Computed values

With DFT-PBEsol, we obtain for Hf3MoSi4 (space group Pm) (remark: doubtful: it includes the strain energy of another functional's geometry) a formation energy of -0.70 eV per atom.

Calculations on WCS (space group C2/m) with DFT-r2SCAN yield a formation energy of 0.29 eV per atom.

With PBE+U, we obtain for K2Fe3TiF12 (space group C2/m) a formation energy of -3.03 eV per atom.

With DFT-PBEsol, we obtain for TaNbO5 (space group I4mm) a formation energy of -2.69 eV per atom.

Calculations on cubic ScPb2TaO6 (space group Fm-3m) with DFT-PBE yield a formation energy of -2.36 eV per atom.

With DFT-r2SCAN, we obtain for YNbCoAu (space group Amm2) a formation energy of -0.14 eV per atom.

With PET-MAD-S 1.6 (machine-learned potential), we obtain for SiGe (space group Imm2) a formation energy of 0.00 eV per atom.

With DFT-PBE, we obtain for TbNi4C (space group P6/mmm) a formation energy of -0.27 eV per atom.

With DFT-PBEsol, we obtain for InBAs2 (space group P3m1) a formation energy of 0.28 eV per atom.

Calculations on PtReTe4 (space group P2/m) with rev-vdW-DF2 yield a formation energy of -0.02 eV per atom.

With DFT (LDA), we obtain for La2Ag4ZnPb (space group R-3m) a formation energy of -0.25 eV per atom.

Calculations on TiTaW2Mo4 (space group R-3m) with DFT-PBEsol yield a formation energy of -0.14 eV per atom.

With r²SCAN+rVV10, we obtain for AlBN2 (space group Cm) (remark: doubtful: it includes the strain energy of another functional's geometry) a formation energy of -0.96 eV per atom.

With DFT-PBEsol, we obtain for δ-TiCu a formation energy of -0.05 eV per atom. Experiment gives TiCu (P4/nmm) a formation enthalpy of -22.2 kJ/mol (powder, calorimetry).

With DFT-PBEsol, we obtain for Al4PSb3 (space group Pmm2) a formation energy of -0.19 eV per atom.

Calculations on Ba2SnTiO6 (space group P4mm) (starting from the Pm structure) with rSCAN yield a formation energy of -2.99 eV per atom.

Calculations on TiCoGe2 (space group Pmn2_1) with AM05 yield a formation energy of -0.37 eV per atom.

With DFT-r2SCAN, we obtain for SnPN3 (space group Amm2) a formation energy of -0.09 eV per atom.

Calculations on BaPbGe2O6 (space group P4/mmm) with SevenNet-0 (machine-learned potential) yield a formation energy of -1.73 eV per atom.

Calculations on MgCo2O4 (space group Pmmn) with DFT-r2SCAN yield a formation energy of -1.77 eV per atom.

With SevenNet-l3i5 (machine-learned potential), we obtain for HfMo2Nb2N5 (space group I4mm) a formation energy of -0.83 eV per atom.

With PET-MAD-S 1.6 (machine-learned potential), we obtain for NaAgF2 (space group P4/mmm) a formation energy of -2.02 eV per atom.

With DFT-PBEsol, we obtain for Ti2NbN3 (space group Immm) a formation energy of -1.72 eV per atom.

With DFT-r2SCAN, we obtain for Al4PAs2Sb (space group R3m) (remark: doubtful: it includes the strain energy of another functional's geometry) a formation energy of -0.52 eV per atom.

With WC, we obtain for Ga4PAsSb2 (space group I-4) a formation energy of -0.22 eV per atom.

Calculations on HfTaNb2C4 (space group Cmmm) with DFT-PBE yield a formation energy of -0.74 eV per atom.

Calculations on Ru2CoNiSi8 (space group Cm) with DFT (LDA) (remark: doubtful: it includes the strain energy of another functional's geometry) yield a formation energy of -0.49 eV per atom.

With SevenNet-l3i5 (machine-learned potential), we obtain for Ag2InGaTe4 (space group Aem2) a formation energy of -0.27 eV per atom.

Calculations on Cd5SnS2Se4 (space group P3m1) with PET-OMat-S (machine-learned potential) yield a formation energy of -0.55 eV per atom.

With DFT-PBE, we obtain for InCuAl2O4 (space group P-6m2) a formation energy of -2.08 eV per atom.

With MACE-MPA-0 (machine-learned potential), we obtain for Hf3ZrO8 (space group I-42m) a formation energy of -3.64 eV per atom.

With PET-OMat-S (machine-learned potential), we obtain for SbGa3Al2N6 (space group Cm) a formation energy of -0.50 eV per atom.